First-principles data

Within LDA (VWN), the (010) surface of Au2AgSn (Cmcm) (10.2 Å film) (remark: doubtful: it includes the strain energy of another functional's geometry) is found to have an E_surf of 0.70 J/m^2.
Within r2SCAN, a neutral Al vacancy in ScAlN2 (R3m) (28-atom cell, from the pure elements) is found to have an E_form of 8.48 eV.
Cd6MgHg5S6Te6 (P31m) was studied in r2SCAN, where its E_mix (ref. CdHgSTe and CdMgSTe, both P3m1) equals 16.87 meV/atom.
Within PBE+D3(BJ), a neutral Sc-on-Li antisite (4-fold site) in LiScS2 (P3m1) (36-atom cell) (remark: doubtful: the moment doesn't fit the electron count, so bands are partly filled on this k-mesh) is found to have a calculated widest DOS gap near the Fermi level E_F of 0.770 eV and a calculated energy of the lowest unoccupied state relative to the highest occupied state of 0.000 eV.
Within PBE, neutral antisite Ge on the Co sublattice (Ge_Co) in MnCo2Ge (Fm-3m) (32 atoms per supercell, pure elements as reference) (remark: doubtful) is found to have an E_form of 2.37 eV.
zinc-blende ZnS was studied in HSE06@PBE, where its calculated bandgap equals 3.42 eV. In the lab, ZnS (F-43m) shows a band gap of 3.68 eV (zincblende, 300 K).
Within PBEsol+D3, a sheet of BiSbTe3 (Cm) (2 layers) is found to have an ionization energy of 4.72 eV.
Within r2SCAN, the (010) surface of HfSn3O8 (Cmmm) (10.3 Å film) is found to have an ionization energy of 7.47 eV.
Within RPBE, a (100) slab of Ti4CS (I-4m2) (film 4.5 angstroms in thickness) is found to have a work function of 3.17 eV.
Within r2SCAN, scandium tantalate (Cmmm) is found to have a volume per atom of 11.9 A^3/atom.
W substituting for Mo (site 1 of 2) in MoN (P63/mmc) (under -0.8% of biaxial strain in the (0001) plane, 1 in 16) was studied in optB86b-vdW, where its density of electronic states g(E) within roughly 0.4 eV on either side of the Fermi level equals 0.401 states/eV per atom.
A (11-20) slab of ordered HgSe0.5Te0.5 (P3m1) (film 4.4 angstroms in thickness) was studied in PBE+D3(BJ), where its ionization energy equals 5.19 eV.
Zr2TaTiSi8 (C222) was studied in r2SCAN (remark: doubtful: it includes the strain energy of another functional's geometry), where its ΔE_f equals -0.49 eV atom⁻¹.
Within r2SCAN, Cs4HfZrBr12 (R-3m) is found to have a calculated bandgap of 3.24 eV.
Within MACE-MPA-0 (machine-learned potential), low cristobalite (silicon dioxide) is found to have a ΔE_f of -2.98 eV atom⁻¹. When it is measured, the formation enthalpy is -216.9 kcal/mol (α-cristobalite, 298 K).
Within PBEsol, CoNiSi4 (R-3m) is found to have a cell length a of 3.771 angstrom and a unit cell dimension c of 18.50 angstrom.
Within r2SCAN, Sb substituting for Ge (site 3 of 5) in SiGe5N8 (Pm) (1 in 10) (remark: doubtful: it includes the strain energy of another functional's geometry) is found to have a ΔE_sub of 3.80 eV.
The (0001) surface of Ag3Cd (P63/mmc) (4.8 Å film) was studied in PBEsol, where its work function equals 4.57 eV.
Within PBE, a (110) film of NaBi (film thickness ~7 Å, {100}-oriented with respect to the parent cubic axes) is found to have a work function of 3.78 eV.
Within PBE, CsRbO6Cl2 (R3m) (remark: doubtful) is found to have a hole conductivity effective mass (directional harmonic mean) of 4.820 m₀.
A neutral missing N atom (V_N) (site 2 of 2) in β-NaFeO2-type magnesium silicon nitride (32 atoms per supercell, pure elements as reference) was studied in MACE-MPA-0 (machine-learned potential), where its E_form equals 4.52 eV.
Within PBE, a (110) slab of zinc-blende tin carbide (hydrogen-terminated film, 9.0 Å thick) is found to have an E_vac − E_CBM of 2.84 eV.
Within LDA, a neutral missing Sn atom (V_Sn) (next to 3 Si and 1 Sn) in ordered Sn0.375Si0.625 (Amm2) (32-atom supercell) is found to have a calculated energy of the lowest unoccupied state relative to the highest occupied state of 0.000 eV.
Within PET-OMAD-S (machine-learned potential), YScInN3 (Imm2) is found to have a ΔE_f of -1.22 eV atom⁻¹.
Within r2SCAN+rVV10, Mg2FeClBr5 (P3m1) is found to have a density of electronic states g(E) within roughly 0.4 eV on either side of the Fermi level of 0.247 states/eV per atom, a spin polarisation in the vicinity of the Fermi level of -100 % and a maximum atom-resolved spin moment of 3.581 μB.
Within PBE, a (11-20) slab of AgAl (R-3m) (film 5.8 angstroms in thickness) is found to have a calculated bandgap of 0.00 eV.
Within rev-vdW-DF2, lead monoxide (Pmn21) is found to have a volume per atom of 19.1 A^3/atom. When PbO (P4/nmm) is measured, the volume is 19.63 Å³/atom (78 K, diffraction).
Within r2SCAN+rVV10, a sheet of GeSb2Se2Te2 (R3m) (layer count 1) is found to have a cleavage energy E_cl of 0.33 J/m^2.
NaLiTaNbO6 (R3) was studied in r2SCAN, where its incompressibility equals 88 GPa.
Mg3Zn2O5 (Immm) was studied in r2SCAN (remark: doubtful: it includes the strain energy of another functional's geometry), where its ΔE_f equals -2.45 eV atom⁻¹.
A (010) slab of ordered Sb2Se0.5Te2.5 (C2/m) (film 8.5 angstroms in thickness) was studied in r2SCAN (remark: doubtful: it includes the strain energy of another functional's geometry), where its E_surf equals 0.25 J/m^2.
Neutral antisite Se on the Te sublattice (Se_Te) in TeSe2 (P43212) (Se-rich environment, 24 atoms per supercell) was studied in PBEsol (remark: doubtful: it includes the strain energy of another functional's geometry), where its E_form equals 0.77 eV.